Within DFT (LDA), Cr3Si-type PtMo3 (at 20 GPa) is found to have a density of states within about 0.2 eV of the Fermi level of 0.879 states/eV per atom.
Within DFT (r2SCAN), AlB2-type TaB2 (P6/mmm) is found to have a density of states within about 0.2 eV of the Fermi level of 0.323 states/eV per atom, a mean Fermi velocity of 9.094 10⁵ m/s, a shear modulus (Hill average) of 207.9 GPa, a Young's modulus (Hill average) of 511.8 GPa, an elastic constant C11 of 623.5 GPa and an elastic constant C12 of 152.1 GPa. Experimentally, it has a shear modulus of 228 GPa (powder) and a Young's modulus of 551 GPa (powder).
Within WC, Sc4BSb2 (#139) is found to have a density of states within about 0.2 eV of the Fermi level of 0.686 states/eV per atom.
Within DFT (LDA), Ir2TiGa (Fm-3m) (on the lattice of Ir2ZnGa) is found to have a density of states within about 0.2 eV of the Fermi level of 1.304 states/eV per atom and a mean Fermi velocity of 1.953 10⁵ m/s.
Within DFT (r2SCAN), γ-FeSi2 is found to have a density of states within about 0.2 eV of the Fermi level of 0.842 states/eV per atom, a mean Fermi velocity of 4.283 10⁵ m/s, a shear modulus (Hill average) of 37.54 GPa, a Young's modulus (Hill average) of 105.7 GPa, an energy relative to the Cmce structure of 216.5 meV/atom and a Poisson's ratio (Hill average) of 0.408. When FeSi2 (Cmce) is measured, the Young's modulus is 205 GPa.
nickel bromide (NiBr3) (#167) was studied in DFT (r2SCAN), where its density of states within about 0.2 eV of the Fermi level equals 0.819 states/eV per atom.
the Nb-Ni compound Nb5Ni (#123) was studied in TASK, where its density of states within about 0.2 eV of the Fermi level equals 1.091 states/eV per atom.
rocksalt HgS (#225) was studied in DFT (LDA), where its density of states within about 0.2 eV of the Fermi level equals 0.418 states/eV per atom, its mean Fermi velocity equals 5.620 10⁵ m/s and its energy relative to the P3221 structure equals 38.99 meV/atom.
Within DFT-PBEsol, the Gd-Sn compound Gd3Sn7 (#65) is found to have a density of states within about 0.2 eV of the Fermi level of 0.478 states/eV per atom, a spin polarisation near the Fermi level of -25.61 %, a shear modulus (Hill average) of 37.64 GPa, a Young's modulus (Hill average) of 94.39 GPa, a largest spin moment on one atom of 7.008 μB and a Poisson's ratio (Hill average) of 0.254.
Within PBEsol+SOC, NpAu2Sn2 (I4/mmm) (remark: not the ground state) is found to have a density of states within about 0.2 eV of the Fermi level of 1.651 states/eV per atom, a largest spin moment on one atom of 3.682 μB and a largest orbital moment on one atom, in size of 4.125 μB.
Within rVV10, the Mn-Co-Ni compound MnCoNi2 (#12) is found to have a density of states within about 0.2 eV of the Fermi level of 1.417 states/eV per atom, a mean Fermi velocity of 2.274 10⁵ m/s, a spin polarisation near the Fermi level of -0.55 % and a largest spin moment on one atom of 2.439 μB.
Within r2SCAN+rVV10, the Pt-Co-Ni compound PtCo4Ni3 (#156) is found to have a density of states within about 0.2 eV of the Fermi level of 0.983 states/eV per atom, a spin polarisation near the Fermi level of -71.33 % and a largest spin moment on one atom of 1.978 μB.
Within DFT (r2SCAN), the Ni-Au-Al compound Ni2AuAl (#123) is found to have a density of states within about 0.2 eV of the Fermi level of 0.499 states/eV per atom and a mean Fermi velocity of 4.899 10⁵ m/s.
Within revTPSS, Cr3Ru5 (Cmmm) (on the lattice of Cr3Ni5) is found to have a density of states within about 0.2 eV of the Fermi level of 0.988 states/eV per atom.
Within DFT (LDA), HgInAs (C2/m) (+1.2% uniaxial strain along [001]) is found to have a density of states within about 0.2 eV of the Fermi level of 0.301 states/eV per atom.
rocksalt CdO was studied in MS2, where its density of states within about 0.2 eV of the Fermi level equals 0.216 states/eV per atom and its mean Fermi velocity equals 2.226 10⁵ m/s.